wurtzstannite Cu2ZnSiSe4: theory against experiment

Density
- calculated, DFT (PBEsol): 5.38 g/cm³
- calculated, hybrid DFT (HSE06): 5.17 g/cm³
- calculated, HSEsol: 5.36 g/cm³
- calculated, r2SCANh: 5.27 g/cm³
- calculated, HSE06+D3: 5.42 g/cm³
- calculated, DFT (PBE): 5.1 g/cm³
- calculated, DFT (r2SCAN): 5.27 g/cm³
- calculated, r2SCAN+rVV10: 5.34 g/cm³
- expt.: 5.22 g/cm³ (orthorhombic, experimental density)
- expt.: 5.25 g/cm³
- expt.: 5.242 g/cm³ (wurtz-stannite, 300 K, X-ray)

Band gap
- calculated, SOGGA11-X: 3.65 eV
- calculated, mBJ: 1.30 eV
- calculated, PBEsol+D3: 0.46 eV
- calculated, hybrid DFT (HSE06): 1.69 eV
- calculated, DFT (PBE): 0.37 eV
- calculated, DFT-LDA: 0.53 eV
- calculated, DD-r2SCANH with spin-orbit coupling: 1.72 eV
- calculated, HSE06+D3: 1.86 eV
- calculated, DD-RSH-CAM with spin-orbit coupling: 2.20 eV
- calculated, TM: 0.70 eV
- calculated, DD-RSH-CAM: 2.17 eV
- calculated, DFT (r2SCAN): 0.92 eV
- calculated, DFT (PBEsol): 0.48 eV
- calculated, HSEsol: 1.71 eV
- expt.: 2.15 eV (wurtz-stannite, indirect, E perpendicular to c, extrapolated to 0 K)
- expt.: 2.2 eV (orthorhombic, wurtzite-derived)
- expt.: 2.35 eV (roughly, a direct gap, at room temperature, by electrolyte electroreflectance, on a single crystal)

Direct gap
- calculated, hybrid DFT (HSE06): 1.68 eV
- calculated, SOGGA11-X: 3.65 eV
- calculated, HSE12: 2.08 eV
- calculated, BEEF-vdW: 0.64 eV
- calculated, DFT (PBEsol): 0.48 eV
- calculated, HSE06+D3: 1.86 eV
- calculated, PBEsol+D3: 0.46 eV
- calculated, DFT (PBE): 0.37 eV
- calculated, rSCAN: 0.91 eV
- calculated, DFT-LDA: 0.53 eV
- calculated, DFT (r2SCAN): 0.92 eV
- calculated, HSEsol: 1.71 eV
- calculated, GLLB-SC: 1.61 eV
- calculated, mBJ: 1.30 eV
- expt.: 2.35 eV (smallest direct gap, wurtz-stannite, 300 K)